{"formula": "MgHg3Zn2S6", "sg": "Cm, no. 8", "case": "Al on the Zn site (Al_Zn) (site 1 of 2), substituted fraction x = 1/6", "xc": "optB88-vdW", "computed widest band gap in the vicinity of the Fermi level [eV]": 0.664, "computed E_gap (HOMO-LUMO) [eV]": 0.000}
{"formula": "ZrS2", "case": "I substituting for S in a sheet, 1 in 24", "xc": "DFT-LDA", "computed widest band gap in the vicinity of the Fermi level [eV]": 1.130, "computed E_gap (HOMO-LUMO) [eV]": 0.000}
{"formula": "SnGeSi6", "sg": "P3m1, no. 156", "case": "neutral Ge antisite on the Sn site (Ge_Sn), 32 atoms per supercell", "xc": "HISS", "computed widest band gap in the vicinity of the Fermi level [eV]": 0.846, "computed E_gap (HOMO-LUMO) [eV]": 0.846}
{"formula": "CdZn5Te6", "sg": "R3, no. 146", "case": "neutral Te monovacancy (V_Te) (site 3 of 4), 24 atoms per supercell", "xc": "r2SCAN meta-GGA", "computed widest band gap in the vicinity of the Fermi level [eV]": 1.754, "computed E_gap (HOMO-LUMO) [eV]": 1.754}
{"formula": "tetragonal strontium titanium trioxide", "sg": "I4/mcm, no. 140", "expt.": "band gap = 3.26 eV (perovskite, single crystal, 3 K, optical absorption)", "xc": "HSE06 hybrid DFT", "computed widest band gap in the vicinity of the Fermi level [eV]": 3.381, "computed E_gap (HOMO-LUMO) [eV]": 3.381}
{"formula": "In3Ga4PAs6", "sg": "P1, no. 1", "case": "neutral Ga antisite on the As site (Ga_As) (site 2 of 6), 28 atoms per supercell", "xc": "r2SCAN+rVV10", "computed widest band gap in the vicinity of the Fermi level [eV]": 0.357, "computed E_gap (HOMO-LUMO) [eV]": 0.000}
{"formula": "RbBeCl3", "sg": "C2/m", "case": "K substituting for Rb, 1 in 6", "xc": "HSE06 hybrid DFT", "computed widest band gap in the vicinity of the Fermi level [eV]": 6.869, "computed E_gap (HOMO-LUMO) [eV]": 6.869}
{"formula": "BeAcGeH", "sg": "P3m1, no. 156", "xc": "mBJ", "computed widest band gap in the vicinity of the Fermi level [eV]": 0.848, "computed E_gap (HOMO-LUMO) [eV]": 0.848}
{"formula": "CoAsO4", "sg": "Pnc2", "xc": "DD-PBE0", "computed widest band gap in the vicinity of the Fermi level [eV]": 2.556, "computed E_gap (HOMO-LUMO) [eV]": 2.556}
{"formula": "chalcopyrite-type silver iron disulfide", "case": "neutral S antisite on the Ag site (S_Ag), 40 atoms per supercell", "expt.": "AgFeS2 (I-42d): band gap = 0.88 eV (nanostructure, optical measurements on nanowire ensembles)", "xc": "HSE06 hybrid DFT", "computed widest band gap in the vicinity of the Fermi level [eV]": 0.851, "computed E_gap (HOMO-LUMO) [eV]": 0.731, "net spin magnetization integrated over the cell [μ_B]": 1, "largest single-site spin moment (m_max) [μ_B]": 3.790}
{"formula": "Tl6SI4", "sg": "P4/mnc, no. 128", "case": "Te on the I site (Te_I), substituted fraction x = 1/16", "expt.": "undoped Tl6SI4 (P4/mnc): band gap = 2.04 eV (direct)", "xc": "HSE06 hybrid DFT", "computed widest band gap in the vicinity of the Fermi level [eV]": 1.502, "net spin magnetization integrated over the cell [μ_B]": 1, "largest single-site spin moment (m_max) [μ_B]": 0.379}
{"formula": "Bi3Sb3S2Te7", "sg": "P1, no. 1", "xc": "r2SCAN0", "computed widest band gap in the vicinity of the Fermi level [eV]": 1.376, "computed E_gap (HOMO-LUMO) [eV]": 1.376}
{"formula": "MgSnO2", "sg": "Fmm2", "case": "neutral O vacancy (site 2 of 2), 36-atom cell", "xc": "vdW-DF3-opt1", "computed widest band gap in the vicinity of the Fermi level [eV]": 1.294, "computed E_gap (HOMO-LUMO) [eV]": 1.294}
{"formula": "LiVN2", "sg": "I-42d", "case": "neutral Li vacancy, 40-atom cell", "xc": "HSE06 hybrid DFT", "computed widest band gap in the vicinity of the Fermi level [eV]": 1.879, "computed E_gap (HOMO-LUMO) [eV]": 0.000, "net spin magnetization integrated over the cell [μ_B]": 1, "largest single-site spin moment (m_max) [μ_B]": 0.108}
{"formula": "YLuTa2O8", "sg": "C2, no. 5", "xc": "r2SCAN meta-GGA", "computed widest band gap in the vicinity of the Fermi level [eV]": 4.572, "computed E_gap (HOMO-LUMO) [eV]": 4.572}
{"formula": "La2ZnTiO6", "sg": "P21/c", "case": "Sc substituting for La, 1 in 8", "expt.": "undoped La2ZnTiO6 (P21/c): band gap = 3.9 eV (powder, diffuse reflectance)", "xc": "HSEsol", "remark": "doubtful: the cell isn't fully relaxed", "computed widest band gap in the vicinity of the Fermi level [eV]": 4.692, "computed E_gap (HOMO-LUMO) [eV]": 4.692}
{"formula": "PbTi3O7", "sg": "P21/m, no. 11", "xc": "RS-DDH", "computed widest band gap in the vicinity of the Fermi level [eV]": 3.463, "computed E_gap (HOMO-LUMO) [eV]": 3.463}
{"formula": "Cd6SSeTe4", "sg": "Cm, no. 8", "xc": "HSE06 hybrid DFT", "computed widest band gap in the vicinity of the Fermi level [eV]": 1.323, "computed E_gap (HOMO-LUMO) [eV]": 1.323}
{"formula": "Cs2SrMnBr6", "sg": "P-3m1, no. 164", "xc": "HSE06 hybrid DFT", "computed widest band gap in the vicinity of the Fermi level [eV]": 4.477, "computed E_gap (HOMO-LUMO) [eV]": 4.477, "largest single-site spin moment (m_max) [μ_B]": 4.669}
{"formula": "SnSSe", "sg": "P3m1, no. 156", "case": "neutral S antisite on the Sn site (S_Sn) (site 3 of 4), 36 atoms per supercell", "expt.": "SnSSe (alloy, P-3m1): band gap = 1.59 eV (nanostructure, diffuse reflectance)", "xc": "GW (G0W0 from PBE)", "computed widest band gap in the vicinity of the Fermi level [eV]": 1.304, "computed E_gap (HOMO-LUMO) [eV]": 1.304}
{"formula": "MgMn2P2O8F2", "sg": "P1", "case": "neutral Mn vacancy (site 2 of 2), 30-atom cell", "xc": "HSE06 hybrid DFT", "computed widest band gap in the vicinity of the Fermi level [eV]": 1.338, "computed E_gap (HOMO-LUMO) [eV]": 1.338, "net spin magnetization integrated over the cell [μ_B]": 9, "largest single-site spin moment (m_max) [μ_B]": 2.803}
{"formula": "tetragonal silicon(IV) sulfide", "xc": "LAK", "computed widest band gap in the vicinity of the Fermi level [eV]": 3.784, "computed E_gap (HOMO-LUMO) [eV]": 3.784}
{"formula": "Ta2O5 (ditantalum pentoxide)", "sg": "Pmmn, no. 59", "expt.": "Ta2O5 (phase not stated): band gap = 3.9 eV", "xc": "r2SCAN0", "computed widest band gap in the vicinity of the Fermi level [eV]": 4.964, "computed E_gap (HOMO-LUMO) [eV]": 4.964}
{"formula": "Fr2AgSbCl6", "sg": "Fm-3m, no. 225", "xc": "HSE06 hybrid DFT", "computed widest band gap in the vicinity of the Fermi level [eV]": 2.253, "computed E_gap (HOMO-LUMO) [eV]": 2.253}